{"compound": "AlGa2As3", "space_group": "#8", "method": "DFT (PBEsol)", "isotropic shear modulus μ (Hill approximation) [GPa]": 41.83, "E_VRH [GPa]": 104.7}
{"compound": "TiMoPt2Ni2", "space_group": "#8", "method": "MACE-MPA-0 (machine-learned potential)", "isotropic shear modulus μ (Hill approximation) [GPa]": 87.11, "E_VRH [GPa]": 232.1}
{"compound": "zinc-blende SiGe", "space_group": "F-43m", "method": "PW91", "isotropic shear modulus μ (Hill approximation) [GPa]": 55.78, "E_VRH [GPa]": 134.1, "mixing energy relative to Si and Ge in the Fd-3m structure [meV atom⁻¹]": 32.72, "ν_VRH": 0.202, "isotropic aggregate VP [km s⁻¹]": 6.274, "speed of sound (shear waves, polycrystal) [km s⁻¹]": 3.835}
{"compound": "NaLiH2", "space_group": "P4/mmm", "method": "PET-OMAD-S (machine-learned potential)", "isotropic shear modulus μ (Hill approximation) [GPa]": 23.56, "E_VRH [GPa]": 57.94, "mixing energy relative to LiH and NaH in the Fm-3m structure [meV atom⁻¹]": 65.51}
{"compound": "NaLiTaNbO6", "space_group": "R3", "method": "SevenNet-0 (machine-learned potential)", "isotropic shear modulus μ (Hill approximation) [GPa]": 31.53, "E_VRH [GPa]": 82.15, "C11 [GPa]": 168.1, "C12 [GPa]": 84.32, "C13 [GPa]": 23.44, "C33 [GPa]": 86.88}
{"compound": "LuSc3Au4Sn4", "space_group": "#215", "method": "PET-OMAD-S (machine-learned potential)", "isotropic shear modulus μ (Hill approximation) [GPa]": 41.78, "E_VRH [GPa]": 109.0, "ω_max(Γ) of the simulation cell [cm-1]": 217.9, "mixing energy relative to ScAuSn and LuAuSn in the F-43m structure [meV atom⁻¹]": 5.501, "ν_VRH": 0.305, "isotropic aggregate VP [km s⁻¹]": 3.916}
{"compound": "Lu2ScTaO7", "space_group": "#40", "method": "MACE-MPA-0 (machine-learned potential)", "isotropic shear modulus μ (Hill approximation) [GPa]": 87.14, "E_VRH [GPa]": 218.9, "ω_max(Γ) of the simulation cell [cm-1]": 890.2, "mixing energy relative to Lu3TaO7 and Sc3TaO7 in the C2221 structure [meV atom⁻¹]": -9.362, "ν_VRH": 0.256, "isotropic aggregate VP [km s⁻¹]": 5.645}
{"compound": "LiAgPdH2", "space_group": "Cmcm", "method": "PET-MAD-S 1.6 (machine-learned potential)", "isotropic shear modulus μ (Hill approximation) [GPa]": 21.23, "E_VRH [GPa]": 57.33, "ω_max(Γ) of the simulation cell [cm-1]": 1623, "mixing energy relative to Li2PdH2 and Ag2PdH2 in the I4/mmm structure [meV atom⁻¹]": -4.972, "ν_VRH": 0.350, "isotropic aggregate VP [km s⁻¹]": 3.660}
{"compound": "Co3NiPtCu3Al8", "space_group": "#25", "method": "MACE-MPA-0 (machine-learned potential)", "isotropic shear modulus μ (Hill approximation) [GPa]": 59.85, "E_VRH [GPa]": 160.2, "ω_max(Γ) of the simulation cell [cm-1]": 356.2, "mixing energy relative to Co3Pt2Cu3Al8 and Co3Ni2Cu3Al8 in the Pmm2 structure [meV atom⁻¹]": 3.623, "ν_VRH": 0.338, "isotropic aggregate VP [km s⁻¹]": 5.945}
{"compound": "GaAlB4N6", "space_group": "#156", "method": "MACE-MPA-0 (machine-learned potential)", "isotropic shear modulus μ (Hill approximation) [GPa]": 152.2, "E_VRH [GPa]": 382.8, "C11 [GPa]": 488.9, "C12 [GPa]": 157.9, "C13 [GPa]": 95.10, "C33 [GPa]": 707.8}
{"compound": "HfZrGe2O8", "space_group": "I-4", "method": "MACE-MPA-0 (machine-learned potential)", "isotropic shear modulus μ (Hill approximation) [GPa]": 90.44, "E_VRH [GPa]": 237.3, "C11 [GPa]": 388.6, "C12 [GPa]": 148.1, "C13 [GPa]": 135.1, "C33 [GPa]": 297.2}
{"compound": "Ir2PdZnB2", "space_group": "#9", "method": "PET-MAD-S 1.6 (machine-learned potential)", "isotropic shear modulus μ (Hill approximation) [GPa]": 70.31, "E_VRH [GPa]": 190.2, "ω_max(Γ) of the simulation cell [cm-1]": 780.0}
{"compound": "TiCoNi2Si2", "space_group": "#26", "method": "PET-OMat-S (machine-learned potential)", "isotropic shear modulus μ (Hill approximation) [GPa]": 49.83, "E_VRH [GPa]": 136.2}
{"compound": "Zn3CdAs8", "space_group": "#21", "method": "DFT (PBEsol)", "isotropic shear modulus μ (Hill approximation) [GPa]": 27.35, "E_VRH [GPa]": 69.85, "ω_max(Γ) of the simulation cell [cm-1]": 256.5, "mixing energy relative to CdAs2 and ZnAs2 in the I4122 structure [meV atom⁻¹]": 2.380, "ν_VRH": 0.277, "isotropic aggregate VP [km s⁻¹]": 3.913}
{"compound": "MnFeCoNi", "space_group": "#25", "experiment": "MnFeCoNi (Fm-3m): shear modulus = 77 GPa (polycrystal), Poisson's ratio = 0.22 (polycrystal)", "method": "MEAM (force field)", "isotropic shear modulus μ (Hill approximation) [GPa]": 68.89, "E_VRH [GPa]": 184.1, "ν_VRH": 0.336, "isotropic aggregate VP [km s⁻¹]": 5.812, "speed of sound (shear waves, polycrystal) [km s⁻¹]": 2.890, "θD from the mean sound velocity [K]": 427.8}
{"compound": "TiTa2NbC4", "space_group": "#10", "method": "PET-OMAD-S (machine-learned potential)", "isotropic shear modulus μ (Hill approximation) [GPa]": 154.9, "E_VRH [GPa]": 391.9, "ν_VRH": 0.265}
{"compound": "HfZrSi2O8", "space_group": "#21", "method": "DFT (PBE)", "isotropic shear modulus μ (Hill approximation) [GPa]": 66.50, "E_VRH [GPa]": 178.7}
{"compound": "ferroelectric LiNbO3", "space_group": "#161", "experiment": "shear modulus = 66.2 GPa (trigonal, single crystal, 293 K, Hill average of single-crystal constants, adiabatic, resonance), Young's modulus = 170 GPa, C11 = 199.2 GPa (296 K, ultrasonic velocities), C12 = 53 GPa (single crystal), C13 = 75 GPa (single crystal), C33 = 245 GPa (single crystal, constant field)", "method": "DFT (PBEsol)", "isotropic shear modulus μ (Hill approximation) [GPa]": 65.15, "E_VRH [GPa]": 164.2, "C11 [GPa]": 198.9, "C12 [GPa]": 60.66, "C13 [GPa]": 69.14, "C33 [GPa]": 233.6}
{"compound": "PtPdGeSi", "space_group": "P21/m", "method": "PET-MAD-S 1.6 (machine-learned potential)", "isotropic shear modulus μ (Hill approximation) [GPa]": 60.15, "E_VRH [GPa]": 157.8, "ν_VRH": 0.312, "isotropic aggregate VP [km s⁻¹]": 4.546, "speed of sound (shear waves, polycrystal) [km s⁻¹]": 2.376, "θD from the mean sound velocity [K]": 316.2}
{"compound": "Cd3ZnTe3Se", "space_group": "#160", "method": "SevenNet-0 (machine-learned potential)", "isotropic shear modulus μ (Hill approximation) [GPa]": 9.76, "E_VRH [GPa]": 26.81, "ω_max(Γ) of the simulation cell [cm-1]": 162.0, "mixing energy relative to Cd3ZnSe4 and Cd3ZnTe4 in the P-43m structure [meV atom⁻¹]": 7.189, "ν_VRH": 0.374, "isotropic aggregate VP [km s⁻¹]": 2.979}
{"compound": "Sc3InGa2N6", "space_group": "#5", "method": "PET-OMat-S+D3(BJ) (machine-learned potential)", "isotropic shear modulus μ (Hill approximation) [GPa]": 111.7, "E_VRH [GPa]": 283.3, "ω_max(Γ) of the simulation cell [cm-1]": 644.6, "mixing energy relative to ScInN2 and ScGaN2 in the C2 structure [meV atom⁻¹]": 14.13, "ν_VRH": 0.268, "isotropic aggregate VP [km s⁻¹]": 7.694}
{"compound": "Pb2SeS", "space_group": "#123", "method": "SCAN", "isotropic shear modulus μ (Hill approximation) [GPa]": 31.23, "E_VRH [GPa]": 79.25, "ν_VRH": 0.269, "isotropic aggregate VP [km s⁻¹]": 3.548, "speed of sound (shear waves, polycrystal) [km s⁻¹]": 1.995, "θD from the mean sound velocity [K]": 218.2}
{"compound": "AlIn2Ga3Sb6", "space_group": "#157", "method": "MACE-MPA-0 (machine-learned potential)", "isotropic shear modulus μ (Hill approximation) [GPa]": 22.97, "E_VRH [GPa]": 59.21, "ω_max(Γ) of the simulation cell [cm-1]": 295.4, "mixing energy relative to InGaSb2 and AlGaSb2 in the P3m1 structure [meV atom⁻¹]": -3.683, "ν_VRH": 0.289, "empirically estimated Vickers hardness [GPa]": 3.468}
{"compound": "Ga6Sb4AsP", "space_group": "#8", "method": "PET-MAD-S 1.6 (machine-learned potential)", "isotropic shear modulus μ (Hill approximation) [GPa]": 34.83, "E_VRH [GPa]": 86.25, "ω_max(Γ) of the simulation cell [cm-1]": 332.5, "mixing energy relative to Ga3Sb2As and Ga3Sb2P in the Imm2 structure [meV atom⁻¹]": 0.671, "ν_VRH": 0.238, "empirically estimated Vickers hardness [GPa]": 5.260}